Calculated properties

Crystal	Symmetry	Theory	Shear modulus (isotropic average) [GPa]	Isotropic modulus of elasticity E [GPa]	ν_iso	C11 [GPa]	C12 [GPa]	C13 [GPa]	measured
TbPO4	I41/amd	AM05	61.4	161	0.312	261	28.9	96.6	-
siderite (iron(II) carbonate)	R-3c	PBE0	43.8	117	0.336	217	117	75.7	shear modulus 51 GPa (siderite, isotropic polycrystal average), Poisson's ratio 0.32 (siderite, isotropic polycrystalline average), C11 229 GPa (by Brillouin spectroscopy), C12 112 GPa (by Brillouin spectroscopy), C13 75 GPa (by Brillouin spectroscopy); FeCO3 (siderite, R-3c): Young's modulus 125 GPa (film, 298 K, average, polycrystalline corrosion scale grown on carbon steel, Vickers micro-indentation)